Calculated properties

Crystal; Space group; System; Theory; Remark; Result; experiment
AlAs; -; +3% [110] uniaxial strain; PBEsol; -; "G_Hill 39.19 GPa; modulus of elasticity (Hill average) 98.57 GPa; E_strain 6.375 meV atom⁻¹; uniaxial normal stress (compression negative) 2.955 GPa; isotropic Poisson ratio (VRH) 0.258"; "unstrained AlAs (F-43m): shear modulus = 42.4 GPa, Young's modulus = 116 GPa; unstrained AlAs (zincblende, F-43m): Poisson's ratio = 0.3"
rhombohedral MgSe3Si; R-3; -; PBEsol; -; "G_Hill 31.78 GPa; modulus of elasticity (Hill average) 82.41 GPa; single-crystal elastic constant C11 123.2 GPa; single-crystal elastic constant C12 54.42 GPa; single-crystal elastic constant C13 37.33 GPa"; -
tetragonal ordered Sr0.5Ca0.5; P4/mmm; -; PBEsol; -; "G_Hill 6.82 GPa; modulus of elasticity (Hill average) 17.72 GPa; highest Γ-point phonon frequency of the simulation cell 141.5 cm-1; mixing enthalpy (reference states: Ca and Sr, both in space group Fm-3m) 15.98 meV atom⁻¹; isotropic Poisson ratio (VRH) 0.299; aggregate compressional wave velocity V_P 3.215 km/s"; -
zinc-blende SZn; -; -; PBEsol; -; "G_Hill 34.54 GPa; modulus of elasticity (Hill average) 90.70 GPa; single-crystal elastic constant C11 108.6 GPa; single-crystal elastic constant C12 66.88 GPa; single-crystal elastic constant C44 48.41 GPa"; shear modulus = 30.9 GPa (isotropic average of measured elastic constants), Young's modulus = 74.5 GPa (Cleartran grade), C11 = 108 GPa (cubic, single crystal, 298 K), C12 = 65.3 GPa (cubic, 293 K), C44 = 44.83 GPa (zinc blende)
HfZn3; Fm-3m; -; PET-OMat-S (machine-learned potential); -; "G_Hill 20.41 GPa; modulus of elasticity (Hill average) 57.13 GPa; single-crystal elastic constant C11 130.8 GPa; single-crystal elastic constant C12 65.66 GPa; single-crystal elastic constant C13 88.31 GPa; single-crystal elastic constant C33 109.5 GPa"; -
tetragonal GeHfSiZr; P4/mmm; -; MACE-MPA-0 (machine-learned potential); -; "G_Hill 58.77 GPa; modulus of elasticity (Hill average) 149.4 GPa; single-crystal elastic constant C11 185.5 GPa; single-crystal elastic constant C12 121.9 GPa; single-crystal elastic constant C13 22.90 GPa; single-crystal elastic constant C33 272.2 GPa"; -
cubic AgAl3; Pm-3m; -; PBEsol; doubtful; "G_Hill 23.34 GPa; modulus of elasticity (Hill average) 64.53 GPa; isotropic Poisson ratio (VRH) 0.382; aggregate compressional wave velocity V_P 5.066 km/s; S-wave velocity of the polycrystalline material 2.211 km/s; elastic-constant Debye temperature T_D 292.5 K"; -
orthorhombic ordered Mg0.5Cd0.5; Pmma; -; PET-OMAD-S (machine-learned potential); -; "G_Hill 15.39 GPa; modulus of elasticity (Hill average) 41.83 GPa; isotropic Poisson ratio (VRH) 0.359; aggregate compressional wave velocity V_P 3.553 km/s; S-wave velocity of the polycrystalline material 1.666 km/s; elastic-constant Debye temperature T_D 204.1 K"; -